Crystal; Space group; Case; lab value; Theory; Remark; Result
cubic Laves phase CaPd2; -; -; -; isotropic Eliashberg theory in PBEsol; -; isotropic Eliashberg T_c 0.0 K
monoclinic Sb7As5O18; Pc, no. 7; -; -; HSE06+D3; -; average volume per atom 16.0 Å^3/atom
triclinic Sc2Ta4O2Se11; P-1, no. 2; -; -; r2SCAN+rVV10; -; D_calc 6.45 g/cm3
monoclinic Ho2ZnTiO6; P21/m, no. 11; -; -; DFT-PBEsol; without LO-TO splitting; top zone-centre optical mode 708 cm^-1
hexagonal Sc2TeSe; P-6m2, no. 187; -; -; optB86b-vdW; -; formation energy from the elements -1.43 eV atom⁻¹
hexagonal ZrRuSi; P-62m, no. 189; -; -; DFT-r2SCAN; -; "net transport spin polarization along the majority-spin direction 0.0 %; minimum plasma energy ħω_p over all directions 2.12 eV; maximum plasma frequency over all directions 6.36 eV; ρ × λ 15.4 10⁻¹⁶ Ω m²; best-axis resistivity scaling figure of merit ρ_0 × λ 6.7 10⁻¹⁶ Ω m²; ρλ along the worst axis 42.5 10⁻¹⁶ Ω m²"
Li2SnBi; P4/mmm; -; -; r2SCAN+rVV10; -; "D_calc 6.40 g/cm3; E_compound − E_competing phases 51 meV/atom; cohesion energy 2.68 eV atom⁻¹; total density of states (TDOS) at E_F 0.28 per eV per atom"
cubic ScMgPt2; Fm-3m, no. 225; -; -; DFT-r2SCAN; -; "D_calc 11.45 g/cm3; E_compound − E_competing phases 13 meV/atom; cohesion energy 5.40 eV atom⁻¹; total density of states (TDOS) at E_F 0.48 per eV per atom"
scheelite-type potassium perrhenate; -; -; -; DD-r2SCANH with spin-orbit coupling; -; lowest direct band-to-band transition energy minus band gap in DD-r2SCANH 0.00 eV
LiCa2IO6; R-3; -; -; DFT-HSE06; -; computed band-gap energy 5.03 eV
monoclinic CsLa(SO4)2 (cesium lanthanum sulfate); P21/c, no. 14; -; -; r2SCAN, of the electrons alone, at long wavelengths; -; "optical index n 1.626; birefringence 0.096"
B33 ZrNi; Cmcm; -; -; DFT-PBEsol; -; net magnetic moment μ 0.00 μB/atom
cubic Yb4Pd7Ge6; Im-3m, no. 229; -; -; DFT-r2SCAN; the magnetic order is undecided; "site magnetic moment (max.) 0.24 μ_B; volume magnetization μ_0M 0.04 T; magnitude of the spin polarisation of the Fermi-level density of states 65 %; energetic preference for ferromagnetism over the lowest-lying alternative ordering 0.0 meV per magnetic atom"
monoclinic MgPH; C2, no. 5; -; -; GW (G0W0@r2SCAN); -; computed band-gap energy 3.46 eV
K2NiF4-type barium orthostannate; -; -; -; DFT-r2SCAN; -; formation energy from the elements -2.61 eV atom⁻¹
LuTl3; Pm-3m; -; -; PBEsol with the coupling to phonons; -; linear specific heat coefficient 7.83 mJ/(mol K²)
orthorhombic LuBiS2I2; Pmmn, no. 59; -; -; r2SCAN+D4; -; computed band-gap energy 1.97 eV
cubic Ca3Ga2Ti3O12; Ia-3d, no. 230; -; -; DFT-r2SCAN; -; net magnetic moment μ 0.00 μB/atom
V2O5; Cmcm; -; V2O5 (Pmmn): volume = 12.91 Å³/atom (diffraction); DFT-r2SCAN; -; average volume per atom 14.8 Å^3/atom
rhombohedral LaBiMn2O6; R3, no. 146; -; -; PBE0; -; "computed smallest valence-to-conduction band separation at the same k-point 2.66 eV; D_calc 7.58 g/cm3"
monoclinic LuYCl3; C2/m, no. 12; -; -; r2SCAN+rVV10; without LO-TO splitting; top zone-centre optical mode 272 cm^-1
Bi2AlSe2BrCl4; P-1; -; -; r2SCAN+rVV10; -; "D_calc 4.94 g/cm3; E_compound − E_competing phases -3 meV/atom; cohesion energy 3.28 eV atom⁻¹"
triclinic TiWO2(PO4)2; P1, no. 1; -; -; DD-r2SCANH with spin-orbit coupling; -; computed band-gap energy 4.90 eV
NaPd3H2; I4/mmm; -; -; DFT-r2SCAN; -; "D_calc 8.35 g/cm3; E_compound − E_competing phases 39 meV/atom; cohesion energy 3.17 eV atom⁻¹; total density of states (TDOS) at E_F 0.43 per eV per atom"
tetragonal La2O2Te (lanthanum oxytelluride); I4/mmm, no. 139; temperature: 300, carriers: holes, doping: 19; -; derived from HSE06 and from r2SCAN's bands with HSE06's correction to the gap (with spin-orbit coupling); -; computed energy gap including spin-orbit interaction 2.57 eV
orthorhombic BaIn6; Cmmm, no. 65; -; -; DFT-r2SCAN; -; formation energy from the elements -0.31 eV atom⁻¹
Mg3TiN3F; R3m; -; -; DFT-HSE06; -; computed band-gap energy 2.77 eV
fluorite-type scandium dihydride; -; element: Sc; -; r2SCAN, harmonic; -; "lowest Γ-point optical phonon frequency (r2SCAN, negative if imaginary) 998 cm^-1; r2SCAN maximum zone-center phonon frequency without the nonanalytic correction 1231 cm^-1; ω_min at cell-doubling q-points (r2SCAN, negative if imaginary) 179 cm^-1; phonon ω_min (r2SCAN, negative if imaginary, else 0) 0 cm^-1; max. phonon freq. (r2SCAN) 1269 cm^-1; phonon DOS centroid (r2SCAN) 811 cm^-1"
hexagonal RbCl3; P63/mmc, no. 194; -; -; DFT-r2SCAN; -; high-frequency dielectric constant 4.23
trigonal Li2Tm3PS4; P3m1, no. 156; -; -; DFT-HSE06; 4f levels left out; computed band-gap energy 1.50 eV
inverse spinel zinc orthostannate; Imma, no. 74; -; -; DFT-r2SCAN; -; "shear modulus 65 GPa; Young modulus 173 GPa"
tetragonal GaHf2NbO8; I-4, no. 82; -; -; DFT-r2SCAN; -; computed band-gap energy 3.50 eV